According to DFT-PBEsol, ordered ZnS0.5Se0.5 (space group P3m1) (-1.2% (0001) biaxial strain) has a cell volume per atom of 20.5 Å³ per atom.
According to DFT-PBEsol, Mn2ZnTe3 (space group P-3m1) (-0.5% uniaxial strain along [0001]) has a cell volume per atom of 21.8 Å³ per atom.
According to SevenNet-l3i5 (machine-learned potential), HfSi4C5 (space group I-4) has an isotropic shear modulus μ (Hill approximation) of 91.08 GPa, a Young's modulus E in the Hill approximation of 235.9 GPa, a C11 of 292.6 GPa, a C12 of 132.5 GPa, a C13 of 153.8 GPa and a C33 of 261.1 GPa.
According to DFT-PBE, ordered MgS0.75Te0.25 (space group Cm) (4 GPa) has a lattice constant a of 14.78 Å, a lattice parameter b of 4.118 Å, a cell length c of 7.027 Å, a theoretical density of 2.806 g/cm^3, an average nearest-neighbor distance of 2.454 Å and a ⟨d_NN⟩ (Mg site, 4-fold coordination) of 2.498 Å.
According to DFT-r2SCAN, LuInSi2O7 (space group C2) has a hole conductivity effective mass (directional harmonic mean) of 3.084 m₀.
At the HSE06@PBE level, lead fluoride (PbF2) (space group Fm-3m) (-1.5% (111) biaxial strain) shows a calculated direct band gap of 5.812 eV. Experimentally, unstrained PbF2 (Fm-3m) has a band gap of 5.84 eV (298 K, reflectance).
At the SevenNet-l3i5 (machine-learned potential) level, TiMo2NiGe8 (space group Pm) shows an isotropic shear modulus μ (Hill approximation) of 30.96 GPa, a Young's modulus E in the Hill approximation of 85.23 GPa, a Poisson's ratio (Voigt–Reuss–Hill average) of 0.376, a v_L (polycrystal) of 4.587 km s⁻¹, an aggregate shear-wave velocity V_S of 2.042 km s⁻¹ and a θ_D^el of 270.0 K.
At the GW (G0W0@PBE) level, marcasite-type osmium diantimonide shows a calculated direct band gap of 0.982 eV.